Calculated properties

Q: What does SCAN give for monoclinic ordered Sn0.2Ge0.8Se (Cm, no. 8) (-3% equibiaxial strain in (001))?
A: The mean atomic volume is 23.8 Å^3/atom.

Q: What does DFT (PBE) give for NbRu2Al (P4/mmm) (+1.2% uniaxial strain along [100])?
A: The mean atomic volume is 14.9 Å^3/atom.
When unstrained NbRu2Al (Fm-3m) is measured, the volume is 14.43 Å³/atom (diffraction).

Q: What does DFT (PBE) give for trigonal Nb2Pb4C3Ge3 (P3m1, no. 156)?
A: The mean atomic volume is 22.5 Å^3/atom.

Task: estimate the vdW-DF2 result for cubic Li2PdAl (F-43m, no. 216).
Answer: mean atomic volume 15.3 Å^3/atom
As measured, it has a volume of 13.72 Å³/atom (diffraction).

Task: estimate the PET-MAD-S 1.6 (machine-learned potential) result for tetragonal RuNbN2 (P4/mmm, no. 123) (at p = 3 GPa).
Answer: mean atomic volume 10.2 Å^3/atom

Task: estimate the DFT-LDA result for hexagonal CaGa2 (P63/mmc, no. 194).
Answer: mean atomic volume 19.7 Å^3/atom

Q: What does PET-OMAD-S (machine-learned potential) give for orthorhombic NiGe (at p = 3 GPa)?
A: The mean atomic volume is 12.8 Å^3/atom.
Experiment gives NiGe (Pnma) at ambient pressure a volume of 13.40 Å³/atom (diffraction).

Q: What does DFT (PBE) give for monoclinic KBiZr2O6 (C2/m, no. 12) (+1.5% equibiaxial strain in (010))?
A: The mean atomic volume is 19.1 Å^3/atom.